Calculated properties

According to r2SCAN, Ba2LuGaSe5 (Cmc21) has a net magnetization of 0.00 μB per atom.
According to r²SCAN+rVV10, KLaTeSe (#160) has a bulk modulus B_0 of 32 GPa.
At the r²SCAN+rVV10 level, half-Heusler NbCoSb (#216) shows a net magnetization of 0.33 μB per atom.
At the HSE06 level, Tl2MgB4O10 (#14) shows a computed minimum direct band gap of 2.91 eV.
At the r2SCAN level, CsLa4AlTiTa4O20 (#2) shows a volume per atom of 15.2 Å³/atom.
At the PBEsol level, rutile CrO2 (P42/mnm) shows a bulk modulus B_0 of 258 GPa. Experimentally, it has a bulk modulus of 235 GPa (powder, high-pressure X-ray diffraction).
According to r2SCAN, Sr2BeO3 (#15) has a density of 4.38 g/cm³ and an atomization energy per atom of 5.55 eV/atom.
At the HSE06 level, AlS (#190) shows a computed minimum direct band gap of 2.38 eV.
According to r2SCAN, the CeTh7O16 (0001) surface (#166) (remark: with the H2O split) has an adsorption energy (E_ads) of H2O of -0.76 eV.
According to r2SCAN, BaTi3O7 (#15) has a computed energy gap of 3.00 eV.
At the G0W0 with spin-orbit coupling level, As2Te2Se (#166) shows a computed energy gap of 0.53 eV. In experiments on As2Te2Se (amorphous), the optical gap is 1.2 eV (absorption gap extrapolated to 0 K).
According to r2SCAN, Cu6CdAl8ThO24 (#200) has a volume per atom of 9.1 Å³/atom.
According to r2SCAN, Ca2Cd2P2Se (#166) has a density of 4.50 g/cm³, an energy above the lowest-energy combination of other phases of 3 meV atom⁻¹ and an atomization energy per atom of 3.41 eV/atom.
At the r2SCAN level, the La2W3O12 (11-1) surface (#15) shows a surface energy σ of 0.53 J/m2.
At the HSE06 level, HgZn6O7 (#4) shows a volume per atom of 12.6 Å³/atom.
According to r2SCAN, HfPd5Bi2 (I4/mmm) has a bulk modulus B_0 of 50 GPa.
At the TDDFT on the F centre (PBE0, in an embedded cluster) level, alpha-BeO shows a mean F-center absorption energy (TDDFT) of 5.89 eV, a TD-DFT energy of the lowest component of the F-centre absorption band of 5.72 eV and an energy splitting ΔE of the F center's optical absorption band in TDDFT of 0.26 eV.
At the an optimally tuned hybrid with spin-orbit coupling level, Cs3Al3Sb4 (#14) shows a computed energy gap of 1.76 eV.
According to HSE06, Ba11PbBi8Te4O36 (P1) has a computed energy gap of 3.24 eV.
According to HSEsol, KNa2Ba2H5Br2 (#139) has a net magnetization of 0.00 μB per atom.
According to r2SCAN, the NbNi2Cu2 (151) surface (#63) (spin polarisation off) has a WF of 4.74 eV.
At the r²SCAN+rVV10 level, the (010) surface of Zn3Ga8O3N8HF (Cmc21) shows a CBM depth below vacuum (semi-local functional) of 6.45 eV and a semi-local DFT ionization potential (IP) of 8.03 eV.
At the r2SCAN level, Ba3Y2Ag2O5Te2 (#36) shows a heat of formation of -2.54 eV/atom.
At the HSE06 level, Be2Ge2AsP3 (#5) shows a computed minimum direct band gap of 1.81 eV.
According to PBEsol, Sr2YS3 (#139) has a volume per atom of 24.0 Å³/atom.
At the r²SCAN+U level, Ba4CaLaFe6O16 (#123) shows a computed energy gap of 0.00 eV.
According to r2SCAN, the Ba2Au2Si (010) surface (#63) has a WF of 1.93 eV.
According to r2SCAN, Hf9PdZn3Pb (#63) has a Wulff-shape surface energy Σγ_hkl A_hkl/ΣA_hkl of 0.27 J/m2, a Wulff area fraction of the main facet family of 90 % and an elongation of the equilibrium crystal habit of 1.
According to r2SCAN, LiBiCl4 (#14) has a volume per atom of 26.8 Å³/atom.
According to r2SCAN, Cu2NiSi (#216) has a bulk modulus B_0 of 192 GPa.
At the r²SCAN+rVV10 level, the LiBaAgSnS4 (100) surface (#82) shows a surface energy σ of 0.53 J/m2.
At the r²SCAN+rVV10 level, TiS3 (#11) shows a volume per atom of 18.6 Å³/atom. As measured, TiS3 (P21/m) has a volume of 18.12 Å³/atom (293 K, diffraction).